Calculated properties

* tetragonal Sc2Mg2Hf (space group I4/mmm): DFT-r2SCAN ΔEf -0.03 eV/atom
* triclinic Ag4Ta7SbF48 (space group P1): r2SCAN+D4 ΔEf -2.97 eV/atom
* triclinic In17WMo3O36 (space group P1): DFT-r2SCAN ΔEf -1.88 eV/atom
* monoclinic La6Rh3Te (space group P21/m): r2SCAN+rVV10 ΔEf -0.85 eV/atom
* triclinic Cu7ZnCr8O32 (space group P-1): r2SCAN+U ΔEf -1.40 eV/atom
* cubic perovskite SrCrO3 (space group Pm-3m): DFT-r2SCAN ΔEf -2.68 eV/atom
* monoclinic Sr2RuTaO6 (space group C2/m): DFT-r2SCAN ΔEf -2.75 eV/atom
* orthorhombic Sc2MgHf (space group Pmm2): r2SCAN+rVV10 ΔEf 0.10 eV/atom
* B2 ScZn (space group Pm-3m): DFT-r2SCAN ΔEf -0.41 eV/atom [experiment: formation enthalpy = -83 kJ/mol, or -0.4301 eV/atom (298 K, high-temperature direct synthesis calorimetry)]
* 3R-copper aluminum oxide: DFT-r2SCAN ΔEf -2.30 eV/atom
* TiAu2 (space group I4/mmm), no spin: DFT-r2SCAN ΔEf -0.46 eV/atom
* tetragonal PdTeI (space group P42/mmc): DFT-r2SCAN ΔEf -0.36 eV/atom
* triclinic Y7AlNb8O32 (space group P1): r2SCANh ΔEf -3.40 eV/atom
* trigonal cadmium selenide (CdSe) (space group P3221): r2SCAN+rVV10 ΔEf -0.67 eV/atom [experiment: CdSe (P63mc): formation enthalpy = -143 kJ/mol (298 K, experimental value quoted from handbooks)]
* monoclinic Ge2SiSe6 (space group C2/c): r2SCAN+rVV10 ΔEf -0.33 eV/atom
* rhombohedral MnPdF6 (space group R-3): r2SCAN+rVV10 ΔEf -2.25 eV/atom
* cubic Ba2SrUO6 (space group Fm-3m): DFT-r2SCAN ΔEf -3.27 eV/atom [experiment: Ba2SrUO6 (perovskite type): formation enthalpy = -3257.3 kJ/mol, or -3.376 eV/atom (298.15 K, solution calorimetry)]
* rhombohedral Ni4Cu3 (space group R-3m): DFT-r2SCAN ΔEf 0.02 eV/atom
* trigonal LiNb2S4 (space group P-3m1): DFT-r2SCAN ΔEf -1.38 eV/atom
* hexagonal CaIn2 (space group P63/mmc): r2SCAN+rVV10 ΔEf -0.60 eV/atom
* Nb5Ge4 (space group Pnma): DFT-r2SCAN ΔEf -0.45 eV/atom
* trigonal TbFe2Al (space group P-3m1): DFT-r2SCAN ΔEf -0.18 eV/atom
* Ag8Ga7SbO16 (space group P1): r2SCANh ΔEf -1.29 eV/atom
* monoclinic NaH8BC4O4 (space group C2/c): r2SCAN+rVV10 ΔEf -0.80 eV/atom
* monoclinic Bi8GeSi7O28 (space group Cm): r2SCANh ΔEf -2.15 eV/atom
* LiCaGaF6 (space group P-31c): DFT-r2SCAN ΔEf -3.44 eV/atom
* tetragonal KNa3Li12Si4O16 (space group I4/m): DFT-r2SCAN ΔEf -2.51 eV/atom
* Hf16Mo16C31S (space group R3m), no spin: DFT-r2SCAN ΔEf -0.52 eV/atom
* orthorhombic BaTm2O4 (space group Cmcm): DFT-r2SCAN ΔEf -3.63 eV/atom
* spinel cadmium thioaluminate: DFT-r2SCAN ΔEf -1.15 eV/atom
* tetragonal La4AsTe7 (space group P-4m2): DFT-r2SCAN ΔEf -1.58 eV/atom
* Mg15SnTa8N24 (space group P1): r2SCANh ΔEf -1.18 eV/atom